{"compound": "MnSe (manganese monoselenide)", "space_group": "P-3m1, No. 164", "system": "under biaxial strain of -1% in the (0001) plane", "measured": "MnSe (F-43m): band gap = 3.4 eV (film)", "method": "LDA (VWN)", "computed lowest direct bandgap [eV]": 0.936}
{"compound": "SnS2 (stannic sulfide)", "space_group": "P2_1/c, No. 14", "measured": "SnS2 (CdI2 type, P-3m1): smallest direct gap = 2.88 eV (single crystal, forbidden direct transitions, optical absorption)", "method": "LDA", "computed lowest direct bandgap [eV]": 1.889}
{"compound": "SnHg2ZnTe4", "space_group": "P-4m2, No. 115", "method": "HSE06", "computed lowest direct bandgap [eV]": 0.926}
{"compound": "C12H6N2O2S2", "space_group": "P2_1/c, No. 14", "method": "rev-vdW-DF2", "computed lowest direct bandgap [eV]": 1.043}
{"compound": "AgCuAl2S4", "space_group": "I-42m, No. 121", "system": "pressure: 15 GPa", "method": "r2SCAN", "computed lowest direct bandgap [eV]": 2.516}
{"compound": "In2O3 (diindium trioxide)", "space_group": "Cmc2_1, No. 36", "system": "under biaxial strain of -3% in the (001) plane", "measured": "unstrained In2O3 (Ia-3): band gap = 2.6 eV", "method": "HSEsol", "computed lowest direct bandgap [eV]": 2.726}
{"compound": "Sr4AsBr5", "space_group": "C2/m, No. 12", "method": "PBEsol", "computed lowest direct bandgap [eV]": 1.801}
{"compound": "Na2BrI", "space_group": "R-3m, No. 166", "method": "evGW0@r2SCAN", "computed lowest direct bandgap [eV]": 6.103}
{"compound": "LaPS", "space_group": "Pnma", "system": "+1.5% uniaxial strain along [100]", "method": "r2SCANh", "computed lowest direct bandgap [eV]": 1.328}
{"compound": "LiIrS2", "space_group": "P-3m1, No. 164", "method": "TM", "computed lowest direct bandgap [eV]": 1.385}
{"compound": "CaSnO2", "space_group": "Pmmn, No. 59", "method": "sX-LDA", "computed lowest direct bandgap [eV]": 1.005, "median photon energy of the optical transitions [eV]": 1.791}
{"compound": "W2Mo2S5Te3", "space_group": "P3m1, No. 156", "system": "-1.6% axial strain in the [11-20] direction", "method": "PBE0-1/3", "computed lowest direct bandgap [eV]": 2.263}
{"compound": "C18H10Cl2", "space_group": "P-1, No. 2", "method": "r2SCAN+D3(BJ)-ATM", "computed lowest direct bandgap [eV]": 1.280}
{"compound": "CuInSi2O6", "space_group": "R3, No. 146", "system": "under biaxial strain of -0.5% in the (0001) plane", "method": "GW (G0W0@r2SCAN)", "computed lowest direct bandgap [eV]": 2.368}
{"compound": "Mg4SSe3", "space_group": "Amm2", "system": "+1.2% biaxial strain in the (001) plane", "method": "DD-r2SCANH", "computed lowest direct bandgap [eV]": 4.465}
{"compound": "CdBe4S2Se3", "space_group": "I-4m2, No. 119", "method": "HSE06", "computed lowest direct bandgap [eV]": 3.117}
{"compound": "MgCd4O5", "space_group": "I4/m, No. 87", "system": "-1% axial strain in the [100] direction", "method": "HSE06", "computed lowest direct bandgap [eV]": 2.558, "strain energy Es [meV/atom]": 0.626, "uniaxial stress (tension positive) [GPa]": -1.500}
{"compound": "BaSe2O", "space_group": "P-421m", "method": "HSE06", "computed lowest direct bandgap [eV]": 1.191}
{"compound": "C10H4F3NO2S", "space_group": "P2_1/c, No. 14", "system": "pressure: 6 GPa", "method": "TASK", "computed lowest direct bandgap [eV]": 3.159}
{"compound": "Sc2VAsO8", "space_group": "Amm2, No. 38", "method": "HSE06", "computed lowest direct bandgap [eV]": 4.980, "median photon energy of the optical transitions [eV]": 9.713}
{"compound": "FeRu3Al12", "space_group": "Amm2, No. 38", "system": "under biaxial strain of -0.75% in the (001) plane", "method": "r2SCAN", "remark": "doubtful: the gap is so narrow that the bands may be crossed or inverted", "computed lowest direct bandgap [eV]": 0.774}
{"compound": "BeHg3SeTe3", "space_group": "Amm2, No. 38", "system": "pressure: 3 GPa", "method": "B3PW91", "computed lowest direct bandgap [eV]": 1.004, "median photon energy of the optical transitions [eV]": 4.674}
{"compound": "Al2PbZrO6", "space_group": "R3, No. 146", "method": "GW (G0W0@r2SCAN)", "computed lowest direct bandgap [eV]": 5.388, "median photon energy of the optical transitions [eV]": 10.16}
{"compound": "C51H33Cl3O4S4", "space_group": "P1, No. 1", "system": "pressure: 2 GPa", "method": "DD-RSH-CAM", "computed lowest direct bandgap [eV]": 4.663}
{"compound": "C18H22N2O4", "space_group": "P-1, No. 2", "method": "HSE06+D3", "computed lowest direct bandgap [eV]": 5.448}
{"compound": "Zn2HfZrN4", "space_group": "P2/m", "method": "HSE06", "computed lowest direct bandgap [eV]": 2.950, "G_VRH [GPa]": 61.94, "Young's modulus (Voigt–Reuss–Hill average) [GPa]": 169.0, "Poisson's ratio (Hill)": 0.364, "longitudinal acoustic velocity (polycrystalline average) [km s⁻¹]": 5.861, "vt (polycrystal) [km s⁻¹]": 2.708}
{"compound": "RuAsS", "space_group": "P2_1, No. 4", "system": "in the RuAsSe lattice", "method": "r2SCAN", "computed lowest direct bandgap [eV]": 1.252}
{"compound": "SbAs3Te6", "space_group": "P2_1/m, No. 11", "system": "under biaxial strain of +1.2% in the (001) plane", "method": "HSE06", "computed lowest direct bandgap [eV]": 0.851, "strain energy Es [meV/atom]": 1.160, "average in-plane normal stress (+ tensile, − compressive) [GPa]": 0.494}
{"compound": "InAl4As4Sb", "space_group": "I-4m2, No. 119", "system": "under biaxial strain of +2.4% in the (001) plane", "method": "HSE06", "computed lowest direct bandgap [eV]": 1.581, "strain energy Es [meV/atom]": 8.890, "average in-plane normal stress (+ tensile, − compressive) [GPa]": 2.338}
{"compound": "B7Bi3As2Sb2", "space_group": "R3m, No. 160", "method": "HSE06", "computed lowest direct bandgap [eV]": 0.869}
{"compound": "Ga4Al3Sb3As4", "space_group": "Imm2, No. 44", "method": "HSE06", "computed lowest direct bandgap [eV]": 1.035}
{"compound": "NaAuC2", "space_group": "P4/mmm, No. 123", "method": "PBEsol", "computed lowest direct bandgap [eV]": 1.156}